Computed values

r2SCAN shifted to the HSE06 gap predicts that Ag$_{2}$TiF$_{6}$ (P4$_{2}$/mnm) has an ordinary refractive index at 589 nm of 1.68 and an index of refraction along c at a wavelength of 589 nm of 1.69.

r2SCAN meta-GGA gives Cu$_{2}$MnSn$_{3}$S$_{8}$ (R$\bar{3}$m) a copper 3d density of states at the Fermi energy per eV per copper atom of 0.006, a manganese 3d density of states at the Fermi energy per eV per manganese atom of 0.029, a tin 5s density of states at the Fermi energy per eV per tin atom of 0.002, a tin 5p density of states at the Fermi energy per eV per tin atom of 0.00 and a sulfur 3p density of states at the Fermi energy per eV per sulfur atom of 0.008.

r2SCAN meta-GGA gives Ti$_{2}$NbPt$_{9}$ (P4/mmm) a density of states at the Fermi level with spin-orbit coupling of 0.70 per eV per atom and a cohesive energy with SOC of 5.94 eV atom⁻¹.

r2SCAN meta-GGA predicts that K$_{2}$Ca(SeO$_{3}$)$_{2}$ (R$\bar{3}$m) has a VB1–VB2 splitting of 0.30 eV.

r2SCAN+rVV10 predicts that AgLaBaCl6 (P-31c, #163) has a hole effective mass m$_{h}$* in the (001) plane of 21 m₀ and a hole effective mass along [001] of 17 m₀.

r2SCAN meta-GGA predicts that NbW$_{2}$Fe$_{9}$ (R$\bar{3}$m) has a niobium 4d density of states at the Fermi energy per eV per niobium atom of 1.37, a tungsten 5d density of states at the Fermi energy per eV per tungsten atom of 0.92 and an iron 3d density of states at the Fermi energy per eV per iron atom of 0.68.

r2SCAN meta-GGA gives Ti (Fm-3m) (remark: metallic, and in good metals electrons carry most of the heat) a B/G of 2.27, a longitudinal speed of sound of 5.21 km/s, a S-wave velocity V$_{S}$ of 2.75 km/s, an average acoustic velocity of 3.07 km/s, a Debye characteristic temperature of 353 K and a minimum lattice contribution to the thermal conductivity of 0.89 W/mK. Measurements on Ti (P63/mmc) find a longitudinal speed of sound of 6.05 km/s (iodide titanium crystal bar), a transverse speed of sound of 3.12 km/s (at room temperature) and a mean speed of sound of 3.539 km/s (polycrystal, 298 K, Debye average of ultrasonic velocities). Measurements on Ti (α, P63/mmc) find a Debye temperature of 420 K (calorimetric).

r2SCAN meta-GGA predicts that K$_{2}$PaIrO$_{6}$ (Fm$\bar{3}$m) (remark: With all its spins parallel, the crystal lies 8.6 meV per spin above this order in r2SCAN, which is far more than in the model. So its spins don't follow the model, and none of these values can be relied on) has an average on-site plus induced spin moment μ$_{s}$ per Ir of 1.76 μ_B.

r2SCAN meta-GGA gives Zn$_{4}$FeSe$_{5}$ (Cm) a separation of the two highest valence bands in the VBM spin channel of 0.75 eV.

HSE06 hybrid DFT predicts that TiCl$_{4}$·5H$_{2}$O (C2/c) has a calculated min. direct gap of 3.82 eV and a calculated electronic band gap E$_{g}$ with SOC included of 3.81 eV.

HSE06 hybrid DFT gives Zn2P2Se6 (R-3) a calculated band gap of 2.22 eV.

r2SCAN meta-GGA gives LaPdSn (Pnma) a Bader partial charge averaged over La sites of 1.49 e, a Bader partial charge averaged over Pd sites of -1.06 e and a Bader partial charge averaged over Sn sites of -0.43 e.

r2SCAN meta-GGA predicts that Ca$_{4}$GeSb (P4/mmm) has a C$_{11}$ of 68.8 GPa, a C$_{12}$ of 29.8 GPa, a C$_{13}$ of 15.9 GPa, a C$_{33}$ of 81.7 GPa, a C$_{44}$ of 19.3 GPa and a C$_{66}$ of 33.7 GPa.

r2SCAN meta-GGA predicts that SrAgIn (Imm2) has a ⟨V$_{Bader}$⟩(Sr) of 21.0 Å³, a ⟨V$_{Bader}$⟩(Ag) of 29.8 Å³ and a ⟨V$_{Bader}$⟩(In) of 31.9 Å³.

r2SCAN+rVV10 gives BaPb$_{3}$I$_{8}$ (R$\bar{3}$m) a Pb–I nearest-neighbor distance of 3.26 Å and a Ba–I nearest-neighbor distance of 3.39 Å.

r2SCAN+U predicts that Lu$_{2}$MgCrO$_{6}$ (P$\bar{1}$) has an average on-site plus induced spin moment μ$_{s}$ per Cr of 2 μ_B.

r2SCAN+U predicts that CdV$_{2}$O$_{4}$ (I4$_{1}$/a) has a largest magnetic moment from the spin density integrated over an atomic sphere of 1.54 μ_B and an energy of the most stable non-altermagnetic spin configuration with respect to the most stable altermagnetic one of -3.2 meV per magnetic atom. In the lab, CdV2O4 (I41/amd) shows an ordered moment of 1.19 μB (powder, for V).

HSE06 hybrid DFT predicts that C$_{12}$H$_{16}$N$_{2}$O$_{4}$ (P2$_{1}$/c) has a calculated band gap of 4.37 eV.

r2SCAN meta-GGA gives Ni$_{3}$Cu$_{2}$Ge (Cmmm) a number of electrons in occupied 3d states per Ni atom of 8.9, an occupied Ni 3d band center relative to the Fermi level of -1.83 eV, a number of electrons in occupied 3d states per Cu atom of 9.7, an occupied Cu 3d band center relative to the Fermi level of -3.07 eV, a number of electrons in occupied 4s states per Ge atom of 1.5 and an occupied Ge 4s band center relative to the Fermi level of -9.79 eV.

r2SCAN meta-GGA predicts that Cs3Ag2ZnF9 (P4/mmm) has an optical reflectivity R at 450 nm of 1 %, an optical reflectivity R at 550 nm of 3 %, an optical reflectivity R at 633 nm of 24 % and an optical reflectivity R at 650 nm of 33 %.

r2SCAN meta-GGA gives ScZn5 (P6/mmm) an optical reflectivity R at 450 nm of 50 %, an optical reflectivity R at 550 nm of 52 %, an optical reflectivity R at 633 nm of 51 % and an optical reflectivity R at 650 nm of 51 %.

r2SCAN meta-GGA gives CuGa$_{2}$O$_{4}$ (I4$_{1}$/amd) a volume of 10.2 Å³ per atom.

r2SCAN meta-GGA gives VRu$_{4}$Ga$_{3}$ (I4/mmm) a number of electrons in occupied 3d states per V atom of 3.6, an occupied V 3d band center relative to the Fermi level of -2.57 eV, a number of electrons in occupied 4d states per Ru atom of 7.4, an occupied Ru 4d band center relative to the Fermi level of -2.34 eV, a number of electrons in occupied 4s states per Ga atom of 1.0 and an occupied Ga 4s band center relative to the Fermi level of -7.53 eV.

r2SCAN meta-GGA gives Rb$_{3}$Tl$_{3}$CdF$_{8}$ (R$\bar{3}$m) a volume of 22.4 Å³ per atom.

r2SCAN+rVV10 predicts that Bi$_{2}$S$_{6}$O$_{21}$ (P$\bar{1}$) has a C$_{24}$ of -3.7 GPa, a C$_{25}$ of -5.9 GPa, a C$_{26}$ of 6.8 GPa, a C$_{34}$ of -4.4 GPa, a C$_{35}$ of -8.3 GPa and a C$_{36}$ of -2.5 GPa.

r2SCAN+U predicts that MgFeP2O7 (P-1) has an electron DOS mass m$_{de}$ of 4.2 m₀, an effective density of states for electrons at T = 300 K of 2.2e+20 cm⁻³, a ΔE to next CB (same spin) of 0.00 eV, a density-of-states mass m$_{d}$* for holes of 26 m₀, a VB effective density of states at 300 K of 3.4e+21 cm⁻³ and a separation of the two highest valence bands in the VBM spin channel of 0.21 eV.

HSE06 hybrid DFT gives Ca3BiAs (Pmmn) a calculated band gap of 1.17 eV.

r2SCAN meta-GGA predicts that CoNi$_{6}$Zn (P4/mmm) has a Drude plasma energy ħΩ_p of 5.47 eV, an rms band velocity at the Fermi level of 4.25 ×10⁵ m/s, a ρ$_{0λ}$ product of 9.18 ×10⁻¹⁶ Ω m², a ħω_p,min of 4.97 eV, a maximum Drude plasma frequency of 5.70 eV and a ρλ product along the best axis of 8.17 ×10⁻¹⁶ Ω m².

r2SCAN+rVV10 predicts that Yb(IO$_{3}$)$_{3}$·2H$_{2}$O (P$\bar{1}$) has an E$_{VBM}$ − E$_{VBM}$(opposite spin) of 0.06 eV and an energy of the other spin channel's band edge above the conduction band minimum of 3.05 eV.

r2SCAN meta-GGA predicts that Sc4Ge3 (I-43d) has a calculated band gap of 0.00 eV.

r2SCAN+rVV10 predicts that LiTl$_{3}$Te$_{2}$ (Ibam) has a ⟨V$_{Bader}$⟩(Li) of 4.1 Å³, a ⟨V$_{Bader}$⟩(Tl) of 31.7 Å³ and a ⟨V$_{Bader}$⟩(Te) of 45.5 Å³.

r2SCAN meta-GGA gives Ti$_{9}$Zn$_{2}$Al (P4/mmm) a Re ε$_{r}$ at 633 nm wavelength of -3.6 and an imaginary part of the dielectric function at 633 nm of 21.